- LaRu4P12 (Im-3): DFT (PBEsol) elastic tensor component C33 316 GPa, elastic tensor component C44 107 GPa, elastic tensor component C66 107 GPa
- AlB2-type HoB2: optB86b-vdW lattice constant a 3.274 Å, length of lattice vector c 3.821 Å [observed: a = 3.281, c = 3.813 Å (AlB2 type, polycrystal, X-ray diffraction)]
- alpha-Ge, based on the r2SCAN crystal structure: HSE06 hybrid DFT computed band-gap energy 0.78 eV
- triclinic WCuO4: HSEsol rigidity modulus μ of the isotropic aggregate 61.0 GPa, polycrystalline Young's modulus E 157 GPa, Poisson's ratio (polycrystalline average) 0.287, elastic tensor component C11 203 GPa, elastic tensor component C12 116 GPa, elastic tensor component C13 114 GPa
- monoclinic MoO2: DFT (PBE) lattice constant a 5.582 Å, lattice parameter β 120.23 deg [observed: a = 5.618, b = 4.867, c = 5.637 Å (monoclinic, powder XRD, on the paper's own axes)]
- BiCuOSe (P4/nmm): DFT (PBEsol) lattice constant a 3.897 Å, length of lattice vector c 8.904 Å [observed: a = 3.929, c = 8.929 Å (powder XRD)]
- hexagonal ReB2: DFT-LDA V/N 8.8 Å³ per atom [observed: volume = 9.08 Å³/atom (diffraction)]
- layered perovskite Nb2Sr2O7 (Cmc2_1): DFT (PBEsol) V/N 13.7 Å³ per atom [observed: volume = 13.58 Å³/atom (diffraction)]